{"formula": "GeSb₂Te₄", "case": "ultrathin sheet", "xc": "HSE06@PBE", "calculated smallest direct gap [eV]": 0.877}
{"formula": "AuAlTeSe", "sg": "Pmm2", "case": "at 6 GPa", "xc": "PBE0", "remark": "doubtful: the step to a band edge, which was taken from another method's bands, may not hold here", "calculated smallest direct gap [eV]": 0.414}
{"formula": "orthorhombic Li₈PbGeO₈", "sg": "Amm2, orthorhombic", "xc": "r²SCAN", "calculated smallest direct gap [eV]": 2.366}
{"formula": "BaCd2CSe", "sg": "P3m1", "case": "+2% biaxial strain in the (0001) plane", "xc": "LDA", "calculated smallest direct gap [eV]": 0.159}
{"formula": "zinc-blende GaN", "sg": "F-43m, cubic", "case": "+3% biaxial strain in the (001) plane", "experiment": "unstrained GaN (cubic, F-43m): band gap = 3.3 eV", "xc": "GGA-PBEsol", "calculated smallest direct gap [eV]": 1.360}
{"formula": "tetragonal CaF₂", "sg": "P4₂/mnm, tetragonal", "case": "+2.4% biaxial strain in the (001) plane", "experiment": "unstrained CaF2 (fluorite, Fm-3m): smallest direct gap = 11.7 eV (single crystal, Γ15-Γ1 interband transition, above exciton peak, reflection spectra)", "xc": "GW (G0W0@PBEsol)", "calculated smallest direct gap [eV]": 10.27}
{"formula": "Ba4As2O", "sg": "I4/mmm", "case": "on the lattice of Ba4Sb2O", "xc": "GGA-PBEsol", "calculated smallest direct gap [eV]": 0.694}
{"formula": "hexagonal GeSe", "sg": "P6₃mc, hexagonal", "case": "at 2 GPa", "experiment": "GeSe (Pnma) at ambient pressure: smallest direct gap = 1.15 eV (single crystal, room-temperature absorption)", "xc": "GGA-PBEsol", "calculated smallest direct gap [eV]": 0.609}
{"formula": "BiSbSe3", "sg": "Cm", "xc": "HSE06@PBE", "calculated smallest direct gap [eV]": 0.538}
{"formula": "trigonal HgTe", "sg": "P3₂21, trigonal", "experiment": "HgTe (F-43m): band gap = 0.0 eV (300 K)", "xc": "HSE06@PBE", "calculated smallest direct gap [eV]": 1.303}
{"formula": "trigonal TiSnS₄", "sg": "P-3m1, trigonal", "case": "+2.4% biaxial strain in the (0001) plane", "xc": "optB86b-vdW", "calculated smallest direct gap [eV]": 0.382}
{"formula": "monoclinic ordered Ga₀.₁₂₅Al₀.₈₇₅As₀.₅Sb₀.₅", "sg": "Cm, monoclinic", "case": "-1.5% biaxial strain in the (100) plane", "xc": "optB88-vdW", "calculated smallest direct gap [eV]": 0.585}
{"formula": "trigonal ordered WSe₀.₅Te₁.₅", "sg": "P3m1, trigonal", "xc": "PBE+D3(BJ)", "calculated smallest direct gap [eV]": 0.962}
{"formula": "orthorhombic BaSnZr₂O₆", "sg": "Pmm2, orthorhombic", "case": "-1% biaxial strain in the (001) plane", "xc": "PBE0@PBE", "calculated smallest direct gap [eV]": 4.959}
{"formula": "Ga₃Te₂Se", "case": "ultrathin sheet", "xc": "r2SCAN+rVV10", "calculated smallest direct gap [eV]": 1.740}
{"formula": "AgO", "sg": "I41/a", "case": "-1.5% biaxial strain in the (100) plane", "xc": "PBEsol+D3(BJ)", "remark": "doubtful: the gap is so narrow that the bands may be crossed or inverted", "calculated smallest direct gap [eV]": 0.344}
{"formula": "monoclinic Li₂GeS₃", "sg": "Cc, monoclinic", "case": "+2.25% shear strain between [001] and [010]", "xc": "PBE+D3(BJ)", "calculated smallest direct gap [eV]": 2.374}
{"formula": "monoclinic CdSnGe₂O₇", "sg": "C2, monoclinic", "case": "+2% uniaxial strain along [100], other dimensions held", "xc": "HSE06@PBE", "calculated smallest direct gap [eV]": 3.691}
{"formula": "trigonal ordered Cd₀.₅Zn₀.₅S₀.₅Se₀.₅", "sg": "P3m1, trigonal", "case": "+1.2% uniaxial strain along [0001]", "experiment": "Cd0.5Zn0.5S0.5Se0.5 (wurtzite, P63mc): band gap = 2.45 eV (film, 300 K, optical transmission)", "xc": "GGA-PBEsol", "calculated smallest direct gap [eV]": 0.525}
{"formula": "SnSSe", "sg": "C2", "xc": "TPSS", "calculated smallest direct gap [eV]": 0.696}
{"formula": "rutile GeO₂", "sg": "P4₂/mnm, tetragonal", "case": "+1% uniaxial strain along [100]", "experiment": "unstrained GeO2 (rutile, P42/mnm): band gap = 4.68 eV (10 K, optical absorption)", "xc": "HSE06+D3(BJ)", "calculated smallest direct gap [eV]": 3.516}
{"formula": "monoclinic Sr₂ZnWO₆", "sg": "P2₁/c, monoclinic", "case": "+1.5% uniaxial strain along [010]", "xc": "LDA", "calculated smallest direct gap [eV]": 3.127}
{"formula": "K2PdC2", "sg": "P-3m1", "case": "-1.2% uniaxial strain along [0001]", "experiment": "unstrained K2PdC2 (P-3m1): smallest direct gap = 2.55 eV (powder, diffuse reflectance)", "xc": "vdW-DF-cx", "calculated smallest direct gap [eV]": 1.472}
{"formula": "rutile TiO₂", "sg": "P4₂/mnm, tetragonal", "case": "-0.75% biaxial strain in the (001) plane", "experiment": "unstrained TiO2 (rutile, P42/mnm): smallest direct gap = 3.2 eV", "xc": "PBE0", "calculated smallest direct gap [eV]": 4.019}
{"formula": "monoclinic ordered AsSbSe₀.₅Te₂.₅", "sg": "Pm, monoclinic", "xc": "PBE+D3(BJ)", "remark": "doubtful", "calculated smallest direct gap [eV]": 0.231}
{"formula": "tetragonal BaSnHf₂O₆", "sg": "P4/mmm, tetragonal", "xc": "HSE06@PBE", "calculated smallest direct gap [eV]": 4.321}
{"formula": "KAuSeO6", "sg": "P312", "case": "at 4 GPa", "xc": "HSE06@PBE", "calculated smallest direct gap [eV]": 3.077}
{"formula": "trigonal ordered Mg₀.₂₅Zn₀.₇₅Se", "sg": "P3m1, trigonal", "case": "on the lattice of MgZn3S4", "xc": "GGA-PBE", "calculated smallest direct gap [eV]": 1.951}
{"formula": "α-Si3N4", "sg": "P31c", "case": "-0.75% biaxial strain in the (0001) plane", "experiment": "unstrained Si3N4 (P31c): optical gap = 5.6 eV (powder, diffuse reflectance edge)", "xc": "HSE06@PBE", "calculated smallest direct gap [eV]": 6.342}
{"formula": "Cs4BiTaCl12", "sg": "R-3m", "case": "+1% biaxial strain in the (0001) plane", "xc": "PW91", "calculated smallest direct gap [eV]": 1.190}
{"formula": "trigonal PbSi₇C₈", "sg": "P3m1, trigonal", "case": "at 20 GPa", "xc": "HSE", "remark": "doubtful: the step to a band edge, which was taken from another method's bands, may not hold here", "calculated smallest direct gap [eV]": 1.671}
{"formula": "FeGa3", "sg": "P42/mnm", "case": "+1.2% biaxial strain in the (001) plane", "xc": "r²SCAN", "calculated smallest direct gap [eV]": 0.913}